Computed values

At the r2SCAN level, SnCs2Br2Cl4 (No. 139) shows a mean electron effective mass of 0.53 electron masses.

According to LDA, YGa2 (P6/mmm) (-2.25% biaxial strain in the (11-20) plane) (remark: doubtful: the average over energy may be far from the value at the Fermi level itself, and can even change the other way) has a density of states within about 0.2 eV of the Fermi level of 0.427 states/eV per atom.

At the r2SCAN level, CrB-type niobium monoboride (No. 63) shows a density of states within about 0.2 eV of the Fermi level of 0.227 states/eV per atom, a mean Fermi velocity of 6.102 10⁵ m/s, a Drude plasma energy (mean over directions) of 4.854 eV and a resistivity times mean free path, ρλ (mean over directions) of 14.71 10⁻¹⁶ Ω m².

At the MACE-MPA-0 (machine-learned potential) level, zinc metasilicate (No. 167) shows a shear modulus (Hill average) of 36.66 GPa, a Young's modulus (Hill average) of 98.64 GPa, an elastic constant C11 of 212.5 GPa, an elastic constant C12 of 114.8 GPa, an elastic constant C13 of 55.47 GPa and an elastic constant C33 of 132.8 GPa.

According to r2SCAN, Mg2SrN2 (No. 164) ((0001) plane strained biaxially by -0.8%) has a hole mass (harmonic mean over directions) of 0.555 m_e, an energy relative to the unstrained cell of 1.432 meV/atom and a mean in-plane stress, positive in tension of -1.897 GPa.

At the LDA level, zinc-blende aluminum phosphide (No. 216) (+2.4% uniaxial deformation along [001], cell otherwise fixed) shows a mean electron effective mass of 0.32 electron masses.

According to LDA, nickel disilicide (No. 225) has a lowest optical phonon at the zone centre (negative if imaginary) of 313.2 cm⁻¹.

In experiments on BaCl2 (Fm-3m), the volume is 32.95 Å³/atom (diffraction). According to PBE+D3(BJ), cubic barium chloride has a volume of 32.3 Å³ per atom.

At the PBEsol level, Cd2LiP2 (No. 139) shows a density of states within about 0.2 eV of the Fermi level of 0.362 states/eV per atom, a Drude plasma energy (mean over directions) of 4.567 eV, a Drude plasma energy (in the basal plane) of 2.371 eV, a Drude plasma energy (along c) of 7.164 eV, a resistivity times mean free path, ρλ (mean over directions) of 16.78 10⁻¹⁶ Ω m² and a resistivity times mean free path, ρλ (in the basal plane) of 60.38 10⁻¹⁶ Ω m².

At the PW91 level, Al3RuPtRh (No. 99) (remark: doubtful: it includes the strain energy of another functional's geometry) shows a formation energy of -0.94 eV per atom.

At the PBEsol+D3(BJ) level, BAl2P3 (Imm2) shows a volume of 17.0 Å³ per atom.

According to PBEsol, HfZrBSi (P4/mmm) has a volume of 16.5 Å³ per atom.